Simulation summary

Ba15CrSn8Te24 (#1) was studied in HSEsol (remark: the magnetic order is undecided), where its largest atomic moment equals 3.80 μB and its magnetisation equals 0.02 T. Within DFT (r2SCAN), Li2CuO2 (lithium cuprate) (#12) is found to have a largest atomic moment of 0.63 μB, a magnetisation of 0.00 T and a lead of parallel spins over the best other order of -7 meV per magnetic atom. In the lab, Li2CuO2 (Immm) shows a saturation moment per atom of 0.198 μB (single crystal, in a saturating field, 1.45 K, pulsed-field magnetization to 60 T). In the lab, Li2CuO2 (orthorhombic Immm) shows an ordered moment of 0.96 μB (for Cu, powder neutron diffraction). Within DFT (r2SCAN), Zr3Co8In (#156) (remark: the magnetic order is undecided) is found to have a largest atomic moment of 1.74 μB, a magnetisation of 0.73 T, a size of the spin polarisation at Fermi level of 47 % and a lead of parallel spins over the best other order of 1 meV per magnetic atom. RhTi7(CO3)16 (#2) was studied in DFT (r2SCAN) (remark: the magnetic order is undecided), where its largest atomic moment equals 0.44 μB, its magnetisation equals 0.01 T and its lead of parallel spins over the best other order equals 0.0 meV per magnetic atom.